r2SCAN meta-GGA predicts that RuCu2Al intermetallic [F-43m] has a Fermi velocity averaged over the Fermi surface of 5.357 10⁵ m/s, a direction-averaged Drude plasma frequency of 4.808 eV and a ρ × λ (directional average) of 13.46 10⁻¹⁶ Ω m².

PET-OMat-S (machine-learned potential) predicts that the lithium zinc germanide Li2ZnGe [F-43m] has a speed of sound (longitudinal, polycrystalline) of 4.702 km/s, a polycrystalline transverse sound velocity of 2.802 km/s and an elastic Debye temperature θ_D of 377.8 K.

MACE-MPA-0+D3(BJ) (machine-learned potential) predicts that orthorhombic SiS2 [Ibam] (+2.4% biaxial strain in the (100) plane, other dimensions held) has an energy relative to the unstrained structure of 6.520 meV per atom and an average in-plane stress (tensile positive) of 1.686 GPa.

vdW-DF-C09 predicts that Al3PAs2 [P3m1] has an average electron effective mass of 0.32 m_0.

As measured, PbTiO3 (tetragonal, P4mm) at ambient pressure has a = 3.905, c = 4.152 Å (298 K). DFT (PBEsol) predicts that macedonite (PbTiO3) (at a pressure of 8 GPa) (remark: doubtful) has a lattice parameter c of 3.929 Å and a relative change in volume ΔV/V_0 of -7.019 %.

r2SCAN meta-GGA predicts that YAg2B2C [I4/mmm] (remark: without LO-TO splitting) has a highest phonon wavenumber at q = 0 (without LO–TO splitting) of 1451 1/cm.

DFT (PBE) gives the niobium molybdenum boride NbMo2B6 [R-3m] a volume per atom of 9 A^3/atom.

When RbO3Cl (R3m) is measured, the volume is 17.51 Å³/atom (diffraction). revPBE+D3(BJ) gives RbO3Cl [R3m] a volume per atom of 18 A^3/atom.

Experimentally, unstrained ZnTe (cubic (Td), F-43m) has an electron mass of 0.12 m_e (single crystal). DFT (PBEsol) gives the zinc telluride ZnTe [F-43m] (biaxial ε_∥ = -0.5%, (110) plane) an average electron effective mass of 0.09 m_0.

Experimentally, TiSi2 (Fddd) at ambient pressure has a volume of 14.14 Å³/atom (diffraction). DFT (PBEsol) predicts that C54 TiSi2 [Fddd] (at 6 GPa) has a volume per atom of 13 A^3/atom.

DFT (PBEsol) predicts that InAl2SbAs2 [I-4m2] has an average electron effective mass of 0.07 m_0.

DFT (PBEsol) gives B2 ScRu [Pm-3m] an incompressibility of 157 GPa.

r2SCAN meta-GGA gives cubic perovskite CsHgF3 (at a pressure of 5 GPa) (remark: doubtful) a hole conductivity effective mass (directional harmonic mean) of 0.819 m_0.

GFN1-xTB (tight binding) gives RuO2 [P42/mnm] (+1% biaxial strain in the (001) plane) an energy relative to the unstrained structure of 2.303 meV per atom and an average in-plane stress (tensile positive) of 2.807 GPa.

Measurements on unstrained BN (zinc blende (cubic), F-43m) find a highest zone-centre phonon of 1056 cm⁻¹ (Raman scattering). SevenNet-0+D3(BJ) (machine-learned potential) gives BN [F-43m] (-4.5% biaxial strain in the (001) plane, other dimensions held) (remark: without LO-TO splitting) a highest phonon wavenumber at q = 0 (without LO–TO splitting) of 905 1/cm.

r2SCAN meta-GGA predicts that the hafnium titanium nitride HfTi2N3 [I4/mmm] has an elastic constant C33 of 539.8 GPa, an elastic constant C44 of 149.6 GPa, a direction-averaged Drude plasma frequency of 6.708 eV, an intraband plasma energy for polarisation parallel to the basal plane of 7.830 eV, a Drude plasma energy ħω_p along the c axis of 3.516 eV and a ρ × λ (directional average) of 7.878 10⁻¹⁶ Ω m².